DFT results

With r²SCAN, we obtain for Ca2IrZn3Ga4 in #115 a V/N of 18.5 A^3/atom.
With r²SCAN, we obtain for Sr2IrPt3Sn4 in #115 a ΔE_f of -0.76 eV per atom.
Experimentally, Hf3N4 (I-43d) has a band gap of 1.8 eV (at an unstated temperature, by x-ray absorption and emission) and a band gap of 2.05 eV (soft X-ray absorption and emission spectroscopy). Calculations on Hf3N4 (hafnium(IV) nitride) in #12 with HSE06 yield a calculated lowest direct bandgap of 1.93 eV, a calculated fundamental gap including spin–orbit effects of 1.89 eV and a calculated min. direct gap (incl. SOC) of 1.94 eV.
Calculations on Zr4Ga2Al9Si in #47 with r²SCAN yield an unscreened Drude ħω_p of 4.31 eV, a smallest principal value of unscreened ħω_p of 2.84 eV, an energy of the lowest plasmon mode of 16.26 eV, a total solar absorptance of an opaque surface of 42 %, a visible light transmittance of a 10 nm film of 15 % and a width of the energy range where the principal components of Re ε differ in sign of 0.00 eV.